DFT results

According to r2SCAN, LiCr4Ni3O12 [Im-3] has a net moment of 0.65 μB per atom.
At the PET-OMat-S (machine-learned potential) level, ordered CdTe0.25Se0.75 [P-43m] shows a lowest optical phonon at the zone centre (negative if imaginary) of 40.89 cm⁻¹.
At the PBE level, CuPt-ordered In2PAs [R3m] (+2% biaxial strain in the (0001) plane, other dimensions held) (remark: without LO-TO splitting) shows a top optical phonon of 277 cm⁻¹.
At the PBE level, Hf9WCr3As [P63/mmc] shows a volume of 19.3 Å³ per atom.
At the PBE level, BSb [F-43m] shows a mean electron mass of 0.33 electron masses.
According to PBE, a sheet of WMo2ReSe8 (on the lattice of WMo2ReS8) has a density of states within about 0.2 eV of the Fermi level of 0.472 states/eV per atom.
At the LDA level, a two-dimensional crystal of VS2 (vanadium disulfide) shows a work function of 5.67 eV.
According to r2SCAN, Y2Mg3Ag5 [Amm2] has an energy of formation of -0.08 eV per atom.
According to MACE-MPA-0 (machine-learned potential), Ir2N [Fm-3m] has a volume of 12.0 Å³ per atom.
At the PBEsol level, ZrSSe [Cm] shows a density of 4.685 g/cm³, a mean distance to the nearest neighbour of 2.590 Å, a lattice constant a of 12.72 Å, a lattice constant b of 7.400 Å, a lattice constant c of 7.398 Å and a β of the conventional cell of 124.5 °.
According to PBEsol, ordered Ba0.5Sr0.5HfO3 [Cmmm] (uniaxial strain ε = -1.5% along [100]) has a lattice constant a of 8.086 Å, a lattice constant b of 8.266 Å, a lattice constant c of 4.166 Å, a density of 8.087 g/cm³, a mean distance to the nearest neighbour of 2.195 Å and a shortest distance from Ba to its first shell of neighbours of 2.744 Å.
According to PET-OMat-S (machine-learned potential), TaSi4Ge5 [Cm] has a bulk modulus of 69 GPa.
According to MACE-MPA-0 (machine-learned potential), MnCoNi6 [P4/mmm] (+4.5% [100]/[001] shear strain) has an energy relative to the unstrained cell of 9.097 meV/atom and a shear stress of 5.781 GPa.
According to PW91, HfNbN2 [Pmmn] has a density of states within about 0.4 eV of the Fermi level of 0.340 states/eV per atom.
According to LDA, KLaTi2O6 [P4/mmm] (remark: doubtful) has a hole mass (harmonic mean over directions) of 1.110 m_e.
At the PBEsol level, InGa2Sb3 [I-4m2] (+2.4% isotropic strain within the (100) plane) (remark: without LO-TO splitting) shows a top optical phonon of 203 cm⁻¹.
According to r2SCAN, TaSi3C4 [P3m1] (+1.5% uniaxial strain along [11-20]) has a calculated band gap of 0.00 eV.
According to LDA, ordered In0.5Ga0.5Se [R3m] (-1% isotropic strain within the (0001) plane) has an energy relative to the unstrained cell of 1.615 meV/atom and a mean in-plane stress, positive in tension of -1.032 GPa.
At the PBE level, B20 NiSi [P213] shows a density of states within about 0.2 eV of the Fermi level of 0.334 states/eV per atom.
According to LDA, Ba2SrTi3O9 [P4mm] (+0.8% isotropic strain within the (001) plane) has a volume of 12.1 Å³ per atom.
At the r2SCAN level, Ti3Ru2Al3 [Pmm2] (+1.6% uniaxial deformation along [100], cell otherwise fixed) shows a net moment of 0.22 μB per atom.
According to PBE, AlBP2 [Pm] (uniaxial strain ε = +0.5% along [001]) has a longest distance from B to its first shell of neighbours of 2.214 Å and a mean transverse strain of -0.092 %.
At the PBE+D3(BJ) level, alpha-SnO [P4/nmm] (+1.6% biaxial strain in the (001) plane) shows a volume of 17.8 Å³ per atom. In the lab, unstrained SnO (P4/nmm) shows a volume of 17.46 Å³/atom (diffraction).
At the PBE level, Ga5As3Sb2 [Cm] (-2.25% biaxial strain in the (001) plane, other dimensions held) (remark: doubtful) shows an energy relative to the unstrained cell of 11.91 meV/atom.